DFT results

Hf3S4Se2, two-dimensional crystal, +1% uniaxial strain in its plane, at right angles to a shortest lattice vector by DFT (PBE) => resulting in-plane strain in the transverse direction -0.178 %
wurtzite ZnSe (P63mc) by r²SCAN+D3(BJ) => mean atomic volume 22.4 Å3/atom; vs observed: volume 22.39 Å³/atom (diffraction)
ReS4W (P2_1/m, no. 11), at 3 GPa by rev-vdW-DF2 => DOS within ~0.4 eV of EF 0.334 states/eV per atom
AsGaIn2Sb2 (Pmn2_1, no. 31), +1.2% uniaxial strain along [100] by DFT (PBEsol) => longest As–X distance (X = first-shell neighbor) 2.684 Å, average lateral strain -0.312 %
Rb2Se3 (Cmc21), -2.25% uniaxial strain along [010], other dimensions held by DFT (PBEsol) => electron band mass 0.49 m0
CeNi4Zr (F-43m, no. 216), +3% uniaxial strain along [111] by SevenNet-0 (machine-learned potential) => mean atomic volume 14.8 Å3/atom
WC-type CMo by PET-MAD-S 1.6 (machine-learned potential) (remark: without LO-TO splitting) => highest-frequency Γ mode without LO–TO splitting 542 cm^-1
KOs2S6 (Fd-3m, no. 227) by PET-OMat-S (machine-learned potential) => mean atomic volume 24.7 Å3/atom
HfZr3O8 (I-42m) by HSEsol => calculated band gap 5.77 eV
Ga2NP (R3m) by r2SCAN meta-GGA => mean atomic volume 15.7 Å3/atom
Cs2Au2I3Cl3 (Fmm2), +2.4% uniaxial strain along [001] by DFT (PBE) => length of lattice vector a 11.60 Å, b 11.63 Å, unit-cell edge length c 11.80 Å, crystal density 4.784 g/cm3, average nearest-neighbor distance 2.793 Å, shortest Au–neighbor distance in the first coordination shell 2.319 Å
Ta2Nb2WC5 (Imm2) by PET-OMat-S (machine-learned potential) => mean atomic volume 11.2 Å3/atom
BeCd3Se2Te2 (P3m1, no. 156) by SevenNet-0 (machine-learned potential) => E_f -0.44 eV atom⁻¹
ordered InTe0.25Se0.5S0.25 (R3m, no. 160) by PBE+D3(BJ) => E_f -0.43 eV atom⁻¹
C (R-3m, no. 166), -0.5% uniaxial strain along [1-100] by vdW-DF2 => strain-induced change in total energy 0.672 meV per atom, axial stress under uniaxial loading (tensile positive) -4.750 GPa
CGa2S (R3m, no. 160), +2% uniaxial strain along [0001], other dimensions held by DFT (PBEsol) (remark: doubtful) => strain-induced change in total energy 2.484 meV per atom
In3N2Sb (I-4m2) by DFT (PBEsol) => mean atomic volume 20.7 Å3/atom
ordered Mg0.25Cd0.5Zn0.25Se (Imm2, no. 44) by DFT (PBEsol) => directionally averaged hole effective mass (harmonic mean) 0.286 m0, energy difference ΔE with respect to the Amm2 ordered configuration 4.631 meV per atom
Ni2Zn2OF6 (Fd-3m) by r2SCAN meta-GGA => largest local magnetic moment (spin contribution) 1.740 Bohr magnetons
1T-GeSe2 (P-3m1), on the lattice of SnSe2 by rev-vdW-DF2 => mean Fermi velocity ⟨vF⟩ 3.135 10⁵ m/s
Li (Im-3m), started as I-43d by PBE+D3(BJ) => DOS within ~0.4 eV of EF 0.477 states/eV per atom
ordered Mg0.5Zn0.5O (R3m, no. 160), -0.75% biaxial strain in the (10-10) plane by DFT (PBEsol) => electron band mass 0.24 m0
FeMnNi3Pd3 (P-4m2, no. 115) by DFT (PBEsol) => E_f -0.07 eV atom⁻¹
GeHf2O8Zr (Pmm2, no. 25) by DFT (PBEsol) => crystal density 8.319 g/cm3, average nearest-neighbor distance 1.951 Å, length of lattice vector a 3.494 Å, b 7.044 Å, unit-cell edge length c 5.263 Å, average distance from the Ge site to its 4 nearest neighbors 1.889 Å
ordered In0.25Ga0.75Se0.5S0.5 (P3m1, no. 156) by PET-OMat-S+D3(BJ) (machine-learned potential) => elastic stiffness constant C44 10.21 GPa, Poisson's ratio (Voigt–Reuss–Hill average) 0.251
AuAg2Cu2In7 (P2), -3% biaxial strain in the (001) plane by r²SCAN+D3(BJ) => DOS within ~0.4 eV of EF 0.331 states/eV per atom
HgO2Ti2 (P4mm, no. 99) by DFT-LDA (remark: doubtful: it relaxed to a cell whose proportions differ from the given one's by over 8%) => DOS within ~0.2 eV of EF 0.858 states/eV per atom
HfSiO4 (Cmmm), +0.75% uniaxial strain along [001] by DFT (PBE) => length of lattice vector a 6.348 Å, b 6.559 Å, unit-cell edge length c 2.994 Å, crystal density 7.210 g/cm3, average nearest-neighbor distance 1.863 Å, shortest Hf–neighbor distance in the first coordination shell 2.048 Å; vs observed: unstrained HfSiO4 (hafnon, I41/amd): density 6.97 g/cm³ (calculated from X-ray cell, synthetic)
CdCl2 (R-3m, no. 166), +4.5% biaxial strain in the (0001) plane, other dimensions held by DFT-LDA => calculated band gap 3.02 eV; vs observed: unstrained CdCl2 (R-3m): band gap 6.4 eV (single crystal, near-normal-incidence reflectance)
HgZnTe2 (R3m), +1.2% biaxial strain in the (0001) plane by DFT (PBEsol) => mean atomic volume 31.7 Å3/atom
wurtzite AlSb by PET-OMat-S (machine-learned potential) => mean atomic volume 30.2 Å3/atom; vs observed: AlSb (F-43m): volume 28.86 Å³/atom (diffraction)
ordered PbS0.5Se0.5 (Fd-3m, no. 227) by MACE-MPA-0 (machine-learned potential) => VRH shear modulus G 22.65 GPa, E_Hill 58.44 GPa, highest zone-center phonon frequency of the computed cell 180.5 cm^-1, energy difference ΔE with respect to the R-3m ordered configuration -0.050 meV per atom